Simulation summary

Compound & Space group & System & Functional & Remark & Result & experiment \\
\hline
Ca2PbSnPo3Te & Pmmm & start: HSE06 & G0W0@HSE06 with spin-orbit coupling & - & energy margin of the class assignment at the G0W0 level 0.21 eV; signed inversion gap at the G0W0 level (negative when bands are inverted) -0.21 eV; lasting inversion energy from one-shot GW -0.21 eV & - \\
Nb2FeCo & Cm & - & r2SCAN & - & mass density 8.64 g cm⁻³; energy above the convex hull of competing phases 49 meV/atom; atomisation energy per atom 5.62 eV per atom; density of states at the Fermi level 0.82 per eV per atom & - \\
GaNbWO$_6$ & P$\bar{4}$2$_1$m & - & r2SCAN & - & mass density 7.49 g cm⁻³; energy above the convex hull of competing phases 41 meV/atom; atomisation energy per atom 6.18 eV per atom & - \\
YNiNbO$_5$ & P$\bar{1}$ & - & r²SCAN+U & - & volume per atom 11.9 A^3/atom & - \\
B$_6$O & R$\bar{3}$m & - & diffusion Monte Carlo on cohesion (with LDA's fixed nodes) & - & E$_{coh}$ (DMC) 6.34 eV per atom & - \\
Li$_2$SnV$_2$O$_6$ & Pnma & - & r²SCAN+U & - & volume per atom 10.1 A^3/atom & - \\
Mo$_4$N$_3$ & Imm2 & - & r²SCAN+rVV10 & - & mass density 9.10 g cm⁻³; atomisation energy per atom 5.80 eV per atom; density of states at the Fermi level 0.626 per eV per atom & - \\
Ca3LaCo4N4 & P-42m & - & r2SCAN & - & magnetization M 0.00 μB per atom & - \\
Fe$_4$Rh$_3$Pd & P4/nmm & - & r2SCAN & - & maximum local moment m$_{max}$ 3.44 Bohr magnetons; saturation magnetic polarisation J$_s$ 1.79 T; spin polarization ratio at the Fermi energy (absolute value) 74 %; E(lowest non-FM order) − E(FM) 6 meV per magnetic atom & - \\
NbV2Mn6 & Fmmm & - & r2SCAN & - & volume per atom 14.6 A^3/atom & - \\
Li$_3$Cu$_3$Ni$_2$O$_8$ & R$\bar{3}$m & - & r²SCAN+U & - & maximum local moment m$_{max}$ 1.67 Bohr magnetons; saturation magnetic polarisation J$_s$ 0.50 T; E(lowest non-FM order) − E(FM) -29 meV per magnetic atom & - \\
Au3SbSe4 & Pm-3m & - & r²SCAN+rVV10 & - & volume per atom 21.1 A^3/atom & - \\
pseudocubic Si$_3$P$_4$ & P$\bar{4}$3m & - & r²SCAN+rVV10 & - & volume per atom 18.6 A^3/atom & - \\
ScRu$_3$Ge & P2$_1$/m & - & r2SCAN & - & magnetization M 0.00 μB per atom & - \\
Co$_2$GeS$_4$ & Pnma & - & r2SCAN & - & G 37 GPa; Young's modulus E 98 GPa & - \\
Ba2Ru2O7 & Ima2 & - & r2SCAN & - & volume per atom 14.1 A^3/atom & - \\
VMnB2 & Amm2 & (111) surface & r2SCAN & - & surface energy per unit area 2.87 J/m² & - \\
MnAlB$_3$O$_7$ & C2/m & double counting: following, bands: pbesol, kelvin: 600 & PBEsol+DMFT at 600 K, paramagnetic & - & DMFT band gap in the paramagnetic phase 5.8 eV; largest dynamically screened local magnetic moment along a single axis in the paramagnetic phase (DMFT) 4.93 Bohr magnetons; maximum root-mean-square z component of the instantaneous local moment in DMFT 4.93 Bohr magnetons & - \\
FeScRuO$_5$ & Pmc2$_1$ & - & r²SCAN+U & the magnetic order is undecided & maximum local moment m$_{max}$ 3.84 Bohr magnetons; saturation magnetic polarisation J$_s$ 0.00 T; E(lowest non-FM order) − E(FM) -75 meV per magnetic atom & - \\
HgGeTe & P3m1 & - & r²SCAN+rVV10 & - & mass density 8.19 g cm⁻³; energy above the convex hull of competing phases 133 meV/atom; atomisation energy per atom 2.40 eV per atom; density of states at the Fermi level 0.21 per eV per atom & - \\
Ag(BF$_4$)F & P4/n & - & r²SCANh & - & volume per atom 12.6 A^3/atom & volume = 12.86 Å³/atom (diffraction) \\
ZnHfRuO$_6$ & P2$_1$/c & - & r2SCAN & the magnetic order is undecided & maximum local moment m$_{max}$ 0.87 Bohr magnetons; saturation magnetic polarisation J$_s$ 0.00 T; spin polarization ratio at the Fermi energy (absolute value) 0.00 %; E(lowest non-FM order) − E(FM) -14 meV per magnetic atom & - \\
Hf2GeO2 & I4/mmm & - & r2SCAN & - & E$_f$ -2.36 eV per atom & - \\
CuAg2P & I4/mmm & - & r²SCAN+rVV10 & - & E$_f$ 0.30 eV per atom & - \\
K$_3$VO$_4$ (101) surface & I$\bar{4}$2m & - & r2SCAN & - & E$_{vac}$ − E$_{VBM}$ 4.09 eV & - \\
rocksalt CoO & Fm$\bar{3}$m & - & HSE06 & - & calculated minimum direct energy gap 4.22 eV & - \\
Sr$_2$RuIO$_6$ & R$\bar{3}$ & - & r2SCAN & - & mass density 5.09 g cm⁻³; energy above the convex hull of competing phases 84 meV/atom; atomisation energy per atom 4.62 eV per atom & - \\
NaCu2O2 & C2/m & - & r²SCAN+U & - & K$_0$ 79 GPa & - \\
Sc$_3$Ni$_4$Pd$_8$In & I4/mmm & - & r2SCAN & - & mass density 9.41 g cm⁻³; energy above the convex hull of competing phases 71 meV/atom; atomisation energy per atom 4.70 eV per atom; density of states at the Fermi level 0.68 per eV per atom & - \\
CuIn$_3$Te$_5$ & C2 & - & r²SCAN+rVV10 & - & E$_f$ -0.38 eV per atom & - \\
MgSn$_2$Sb$_2$ & Cmc2$_1$ & - & r²SCAN+rVV10 & the crystal is unstable & negative of the reaction energy for O$_2$ uptake 11.90 eV per molecule & - \\
Ba2CaMnSe4 & Cmc21 & - & r2SCAN & - & maximum local moment m$_{max}$ 4.18 Bohr magnetons; saturation magnetic polarisation J$_s$ 0.00 T; E(lowest non-FM order) − E(FM) -36 meV per magnetic atom & - \\